formula & symmetry & case & measured & theory & remark & result \\
\hline
wurtzite MgO & P63mc, hexagonal & under 4.5 GPa & MgO (rock salt, Fm-3m) at ambient pressure: band gap = 7.83 eV & GW (G₀W₀@PBE) & - & calculated direct band gap 5.886 eV \\
In8Se7S & Pm & - & - & r²SCAN+D3(BJ) & - & unit-cell parameter a 6.932 Å; unit cell dimension b 4.005 Å; c-axis length 16.97 Å; mass per unit volume 5.348 g/cm^3; ⟨dNN⟩ 2.622 Å; conventional unit-cell parameter β 97.82 deg \\
monoclinic SnMo2HfS8 & C2/m, monoclinic & - & - & WC & doubtful: it includes the strain energy of another functional's geometry & formation energy from the elements -0.77 eV atom⁻¹ \\
monoclinic Al3Ga2InP6 & Cm, monoclinic & same cell size and shape as InGa2Al3As6 & - & GGA-PBEsol & - & electron band mass 0.11 m_0 \\
orthorhombic ordered Rb0.5Li0.5TaO3 & Amm2, orthorhombic & under biaxial strain of -2% in the (001) plane & - & revPBE & - & average volume per atom 13.0 Å³ per atom \\
InAlO3 & R-3 & - & - & HSE06@PBE & - & calculated direct band gap 4.479 eV \\
tetragonal ZrHfBiLiO6 & I-4, tetragonal & - & - & RPBE & - & formation energy from the elements -2.45 eV atom⁻¹ \\
L12 NiAu3 & - & - & - & GGA-PBEsol & doubtful & density of electronic states g(E) within roughly 0.2 eV on either side of the Fermi level 0.581 states/eV per atom \\
cubic TiBiO3 & Pm-3m, cubic & - & - & MACE-MPA-0 (machine-learned potential) & - & B0 182 GPa \\
Ge3Si & P3m1 & -1.5% biaxial strain in the (0001) plane & - & GFN1-xTB (tight binding) & - & average volume per atom 23.2 Å³ per atom \\
orthorhombic Si2N2O & Cmc21, orthorhombic & under biaxial strain of -3% in the (010) plane & unstrained Si2N2O (Cmc21): volume = 11.81 Å³/atom (diffraction) & PET-OMat-S (machine-learned potential) & - & average volume per atom 11.6 Å³ per atom \\
rhombohedral Pb3Si5 & R3m, rhombohedral & - & - & GGA-PBEsol & doubtful: it includes the strain energy of another functional's geometry & formation energy from the elements 0.38 eV atom⁻¹ \\